Q: What does SevenNet-0+D3(BJ) (machine-learned potential) give for ThOHI (space group R-3m, no. 166)?
A: The incompressibility is 49 GPa.

Task: estimate the r²SCAN result for PbSi₅ (space group C2/m, no. 12) (under biaxial strain of -1.2% in the (001) plane).
Answer: softest optical mode frequency at q = 0 (negative if unstable) 40.84 cm^-1

Q: What does LDA give for ZnZrSb₂ (space group Amm2, no. 38) (remark: doubtful)?
A: The Fermi-surface average of v_F is 5.146 10⁵ m/s.

Task: estimate the r²SCAN+D3(BJ) result for Si2TeS3 (space group Cm).
Answer: maximum zone-centre vibrational frequency of the computational cell 589.4 cm^-1

Q: What does GGA-PBEsol give for RhMoW₆ (space group Cmmm, no. 65)?
A: The E_form is 0.09 eV atom⁻¹.

Task: estimate the HSE12s result for Al₂In₃SbTe₆ (space group C2/m, no. 12).
Answer: volume per atom 29.9 Å^3/atom

Q: What does HSE give for ZnCdMg₂O₄ (space group P-4m2, no. 115) (under 8 GPa)?
A: The calculated E_g^dir is 3.052 eV.

Task: estimate the GGA-PBEsol result for NbHfTi₂C₄ (space group P4mm, no. 99) (cell parameters taken from Ti₂TaNbC₄).
Answer: basal-plane resistivity due to electron-phonon scattering at room temperature 18.84 uOhm cm, phonon-limited electrical resistivity ρ_c at room temperature 15.05 uOhm cm, λ_e-ph 0.417 and conduction-electron mean free path at room temperature 8.407 nm

Q: What does GGA-PBEsol give for AlFe (space group Pm-3m, no. 221)?
A: The density of electronic states g(E) within roughly 0.4 eV on either side of the Fermi level is 1.152 states/eV per atom, the spin polarization near the Fermi level is -60.26 % and the largest local spin magnetic moment μ_spin is 0.734 Bohr magnetons.
Experimentally, it has an ordered moment of 0 μB (for Fe).

Task: estimate the HSE result for Zn2Cd2Se2TeS (space group P1).
Answer: calculated E_g^dir 1.812 eV and hole eff. mass (directional harmonic avg.) 0.298 mₑ

Task: estimate the GGA-PBEsol result for Li₄Rb₂PSb (space group Pmm2, no. 25) (cell parameters taken from Cs₂Li₄PSb) (remark: without LO-TO splitting).
Answer: ω_max(Γ) 434 cm^-1

Task: estimate the HSE result for Zn₂BeCdS₄ (space group P3m1, no. 156) (strained +2.25% in shear between [1-100] and [0001]).
Answer: calculated energy gap 2.94 eV

Task: estimate the r²SCAN result for SrMgAl4 (space group Cmmm).
Answer: density of electronic states g(E) within roughly 0.4 eV on either side of the Fermi level 0.445 states/eV per atom

Q: What does GGA-PBEsol give for AlRhF6 (space group R-3) (+1.5% uniaxial strain along [1-100])?
A: The volume per atom is 11.4 Å^3/atom.

Q: What does r²SCAN0 give for AuRb₃C₄N₄ (space group R3c, no. 161)?
A: The calculated energy gap is 6.56 eV.

Q: What does r²SCAN give for AgCo₂Zr₂ (space group Immm, no. 71) (under biaxial strain of +0.75% in the (001) plane)?
A: The largest Ag–ligand distance in the first coordination shell is 2.657 angstrom and the strain perpendicular to the (001) plane is -0.783 %.

Task: estimate the HSE06+D3 result for Bi₂H₂ClI₃ (space group P3m1, no. 156).
Answer: volume per atom 26.6 Å^3/atom

Q: What does r²SCAN give for TaHf₅ (space group P-62m, no. 189)?
A: The E_form is 0.09 eV atom⁻¹.

Q: What does LDA give for Mg2TeSe (space group P4/mmm) (remark: doubtful)?
A: The average high-frequency dielectric constant is 7.971 and the static refractive index n(0) averaged over directions is 2.823.

Q: What does HISS give for Cd₄MgSe₅ (space group R3m, no. 160) (under biaxial strain of -2.4% in the (0001) plane)?
A: The calculated E_g^dir is 2.117 eV, the strain-induced change in total energy is 9.659 meV per atom and the average in-plane normal stress (+ tensile, − compressive) is -2.334 GPa.

Q: What does vdW-DF-cx+U+SOC give for FrMnCl3 (space group P63/mmc) (remark: not the ground state)?
A: The net spin moment is 1.00 μ_B/atom.

Task: estimate the GGA-PBEsol result for NaZnSeH (space group R-3m) (+1.5% biaxial strain in the (11-20) plane, other dimensions held) (remark: without LO-TO splitting).
Answer: ω_max(Γ) 1612 cm^-1

Task: estimate the AM05 result for BiHgCsF₆ (space group P312, no. 149).
Answer: E_form -2.12 eV atom⁻¹

Q: What does SevenNet-0 (machine-learned potential) give for Mo₂Hf₂CN₃ (space group P4/mmm, no. 123)?
A: The C44 is 25.32 GPa, the VRH Poisson's ratio is 0.391, the polycrystalline longitudinal elastic wave velocity v_l is 5.942 km/s, the v_t (polycrystal) is 2.510 km/s and the elastic Debye temperature θ_D is 380.0 K.